First-principles data

DFT (PBEsol) gives PbMg4Te2Se3 (Cm, monoclinic) (remark: without LO-TO splitting) a highest phonon wavenumber at q = 0 (without LO–TO splitting) of 288 1/cm.
MACE-MPA-0 (machine-learned potential) gives ZnSc4P4S (R3m, rhombohedral) (remark: without LO-TO splitting) a highest phonon wavenumber at q = 0 (without LO–TO splitting) of 348 1/cm.
DFT (r2SCAN) gives BeZn3S4 (Amm2, orthorhombic) (remark: without LO-TO splitting) a highest phonon wavenumber at q = 0 (without LO–TO splitting) of 503 1/cm.
PET-OMat-S (machine-learned potential) gives GeSi3 (P2/m) (-0.5% biaxial strain in the (010) plane) (remark: without LO-TO splitting) a highest phonon wavenumber at q = 0 (without LO–TO splitting) of 493 1/cm. As measured, Si0.75Ge0.25 (diamond-type random alloy, Fd-3m) has a highest zone-centre phonon of 502 cm⁻¹ (film, 300 K, Raman scattering).
hybrid DFT (HSE06) predicts that VNb2C2 (Immm, orthorhombic) (remark: without LO-TO splitting) has a highest phonon wavenumber at q = 0 (without LO–TO splitting) of 710 1/cm.
DFT (r2SCAN) predicts that 1T-PdTe2 (+2% uniaxial strain along [11-20]) (remark: without LO-TO splitting) has a highest phonon wavenumber at q = 0 (without LO–TO splitting) of 178 1/cm.
r²SCAN+D3(BJ) predicts that ZrTi2Te6 (P-31m) (remark: without LO-TO splitting) has a highest phonon wavenumber at q = 0 (without LO–TO splitting) of 256 1/cm.
DFT (r2SCAN) predicts that Lu3YO6 (P3m1, trigonal) (remark: without LO-TO splitting) has a highest phonon wavenumber at q = 0 (without LO–TO splitting) of 557 1/cm.
SevenNet-0 (machine-learned potential) predicts that Zn2Sb2O7 (C2/m, monoclinic) (remark: without LO-TO splitting) has a highest phonon wavenumber at q = 0 (without LO–TO splitting) of 850 1/cm.
DFT (PBEsol) predicts that ScAgTiS4 (Imma) (remark: without LO-TO splitting) has a highest phonon wavenumber at q = 0 (without LO–TO splitting) of 386 1/cm.
DFT (PBEsol) predicts that alpha-V2O5 (Pmmn, orthorhombic) (+3% biaxial strain in the (100) plane, other dimensions held) (remark: without LO-TO splitting) has a highest phonon wavenumber at q = 0 (without LO–TO splitting) of 1036 1/cm. Experiment gives unstrained V2O5 (Pmmn) a highest zone-centre phonon of 992 cm⁻¹ (Raman spectroscopy).
DFT (r2SCAN) predicts that Mg5OSe4 (I-4m2, tetragonal) (remark: without LO-TO splitting) has a highest phonon wavenumber at q = 0 (without LO–TO splitting) of 430 1/cm.
AM05 predicts that InSbO3 (R3m, rhombohedral) (remark: without LO-TO splitting) has a highest phonon wavenumber at q = 0 (without LO–TO splitting) of 656 1/cm.
DFT (PBEsol) gives ordered AlP0.25As0.75 (Pm, monoclinic) (remark: without LO-TO splitting) a highest phonon wavenumber at q = 0 (without LO–TO splitting) of 407 1/cm.
DFT (PBEsol) gives SrLa2HfO6 (R-3, rhombohedral) (remark: without LO-TO splitting) a highest phonon wavenumber at q = 0 (without LO–TO splitting) of 655 1/cm.
DFT (PBEsol) predicts that RuCu (P4/mmm, tetragonal) (remark: without LO-TO splitting) has a highest phonon wavenumber at q = 0 (without LO–TO splitting) of 261 1/cm.
HSE06+D3 predicts that HSF (P2_12_12_1, orthorhombic) (remark: without LO-TO splitting) has a highest phonon wavenumber at q = 0 (without LO–TO splitting) of 2718 1/cm.
DFT (PBEsol) gives Ca5B3O9F (Cm, monoclinic) (+1.5% uniaxial strain along [010], other dimensions held) (remark: without LO-TO splitting) a highest phonon wavenumber at q = 0 (without LO–TO splitting) of 1314 1/cm.
hybrid DFT (HSE06) gives Lu3Zr (Pm-3m, cubic) (remark: without LO-TO splitting) a highest phonon wavenumber at q = 0 (without LO–TO splitting) of 128 1/cm.
DFT (r2SCAN) predicts that Hg4Be3Se2Te5 (R3m, rhombohedral) (remark: without LO-TO splitting) has a highest phonon wavenumber at q = 0 (without LO–TO splitting) of 515 1/cm.
DFT (PBEsol) predicts that Fe4TiSi3 (P4/mmm, tetragonal) (remark: without LO-TO splitting) has a highest phonon wavenumber at q = 0 (without LO–TO splitting) of 476 1/cm.
DFT (PBEsol) predicts that MgCd2AsClI2 (Pm, monoclinic) (remark: without LO-TO splitting) has a highest phonon wavenumber at q = 0 (without LO–TO splitting) of 300 1/cm.
rVV10 predicts that AlGaTe3 (P2_1/m, monoclinic) (remark: without LO-TO splitting) has a highest phonon wavenumber at q = 0 (without LO–TO splitting) of 272 1/cm.
HSE06+D3(BJ) gives ordered In0.25Al0.75Se (P6_3mc, hexagonal) (at 1.5 GPa) (remark: without LO-TO splitting) a highest phonon wavenumber at q = 0 (without LO–TO splitting) of 482 1/cm.
rVV10 predicts that ordered GeS0.5Te1.5 (Cm, monoclinic) (remark: without LO-TO splitting) has a highest phonon wavenumber at q = 0 (without LO–TO splitting) of 340 1/cm.
CHGNet 0.3.0 (machine-learned potential) predicts that A15 V3Pt (Pm-3n) (remark: without LO-TO splitting) has a highest phonon wavenumber at q = 0 (without LO–TO splitting) of 143 1/cm.
SevenNet-l3i5 (machine-learned potential) gives Ba3La4Se9 (R3) (remark: without LO-TO splitting) a highest phonon wavenumber at q = 0 (without LO–TO splitting) of 192 1/cm.
PET-OMat-S (machine-learned potential) predicts that TaFeAuAl (F-43m, cubic) (remark: not the ground state; without LO-TO splitting) has a highest phonon wavenumber at q = 0 (without LO–TO splitting) of 240 1/cm.
DFT (r2SCAN) predicts that In4N2PSb (Cm) (remark: without LO-TO splitting) has a highest phonon wavenumber at q = 0 (without LO–TO splitting) of 508 1/cm.
DFT (PBEsol) gives Sr2CdSb2 (Cmc21) (remark: without LO-TO splitting) a highest phonon wavenumber at q = 0 (without LO–TO splitting) of 154 1/cm.
HSE06+D3 predicts that ZrS2 (P6_3mc, hexagonal) (+1% uniaxial strain along [11-20]) (remark: without LO-TO splitting) has a highest phonon wavenumber at q = 0 (without LO–TO splitting) of 358 1/cm. In experiments on unstrained ZrS2 (P-3m1), the highest zone-centre phonon is 335 cm⁻¹ (Raman at room temperature).
DFT (LDA) predicts that Li2H4O2BrI (Pmm2) (+0.5% uniaxial strain along [001]) (remark: without LO-TO splitting) has a highest phonon wavenumber at q = 0 (without LO–TO splitting) of 3312 1/cm.